- Pd₂NiSi₄ [C2/m], +1.6% uniaxial strain along [100]: rev-vdW-DF2 average DOS within approximately ±0.2 eV of the Fermi level 0.344 states/eV per atom
- MoCu [Pmma]: HSE06 hybrid DFT average DOS within approximately ±0.2 eV of the Fermi level 0.517 states/eV per atom, average electron speed at the Fermi level 5.125 10⁵ m/s
- PtCuPTe2 [Cmc21], +2% biaxial strain in the (100) plane: OFR2 average DOS within approximately ±0.2 eV of the Fermi level 0.274 states/eV per atom
- FeRhPd2 [P4/mmm]: DFT-LDA average DOS within approximately ±0.2 eV of the Fermi level 0.997 states/eV per atom, average electron speed at the Fermi level 3.153 10⁵ m/s, degree of spin polarisation around EF -7.00 %, maximum local spin moment 3.063 μ_B
- 1T-WSe₂ [P-3m1]: vdW-DF-C09 average DOS within approximately ±0.2 eV of the Fermi level 0.395 states/eV per atom, average electron speed at the Fermi level 4.145 10⁵ m/s
- cubic perovskite BaNbO₃, +1% biaxial strain in the (110) plane: r2SCAN meta-GGA average DOS within approximately ±0.2 eV of the Fermi level 0.257 states/eV per atom, E_strain 2.429 meV/atom, average of the two in-plane principal stresses (tension taken as positive) 3.122 GPa
- PtCu5Al4 [P3m1], -3.6% biaxial strain in the (0001) plane: DFT (PBEsol) (remark: doubtful) average DOS within approximately ±0.2 eV of the Fermi level 0.303 states/eV per atom
- PaAsSe [P4/nmm]: DFT (PBEsol) average DOS within approximately ±0.2 eV of the Fermi level 1.472 states/eV per atom, Voigt–Reuss–Hill shear modulus 53.15 GPa, Hill Young's modulus EH 136.8 GPa, elastic tensor component C11 173.2 GPa, elastic tensor component C12 99.61 GPa, elastic tensor component C13 65.66 GPa
- Ni5GaSe2 [I4/mmm], -2% biaxial strain in the (001) plane: rVV10 average DOS within approximately ±0.2 eV of the Fermi level 0.530 states/eV per atom, E_strain 6.417 meV/atom, average of the two in-plane principal stresses (tension taken as positive) -3.683 GPa
- Y₂ScIrAl₃Sn₂ [Amm2], on the lattice of Y2ScIrGa3Sn2: DFT (PBEsol) average DOS within approximately ±0.2 eV of the Fermi level 0.275 states/eV per atom
- CsKBi₃ [Fmmm]: DFT (PBEsol) average DOS within approximately ±0.2 eV of the Fermi level 0.295 states/eV per atom
- Y2Ni2Zn [Immm], +1.5% shear strain between [100] and [010]: r2SCAN meta-GGA average DOS within approximately ±0.2 eV of the Fermi level 0.629 states/eV per atom, E_strain 0.669 meV/atom, shear stress σs 0.785 GPa
- SeTe [C2/m], +1% biaxial strain in the (001) plane: DFT-LDA (remark: doubtful: it relaxed to a cell whose proportions differ from the given one's by over 8%) average DOS within approximately ±0.2 eV of the Fermi level 0.393 states/eV per atom, average electron speed at the Fermi level 7.584 10⁵ m/s, E_strain 1.201 meV/atom, average of the two in-plane principal stresses (tension taken as positive) 0.562 GPa
- Ba2CoAl [R3m]: HSE06 hybrid DFT average DOS within approximately ±0.2 eV of the Fermi level 0.885 states/eV per atom, average electron speed at the Fermi level 2.724 10⁵ m/s, elastic tensor component C11 25.42 GPa, elastic tensor component C12 29.38 GPa, elastic tensor component C13 4.96 GPa, elastic tensor component C33 23.55 GPa
- Pb₂FeTaO₆ [P4/mmm]: DFT-LDA (remark: not the ground state) average DOS within approximately ±0.2 eV of the Fermi level 0.312 states/eV per atom, degree of spin polarisation around EF -48.79 %, maximum local spin moment 3.193 μ_B; vs measured: Pb2FeTaO6 (alloy, R3m): ordered moment = 3.08 μB (for Fe, 10 K, neutron powder diffraction)
- VRe [P2₁/m]: TPSS average DOS within approximately ±0.2 eV of the Fermi level 0.580 states/eV per atom, average electron speed at the Fermi level 5.324 10⁵ m/s